tetragonal potassium hyperoxide | r2SCAN | atomic volume: 16.8 Å3/atom [expt.: volume 18.16 Å³/atom (diffraction)]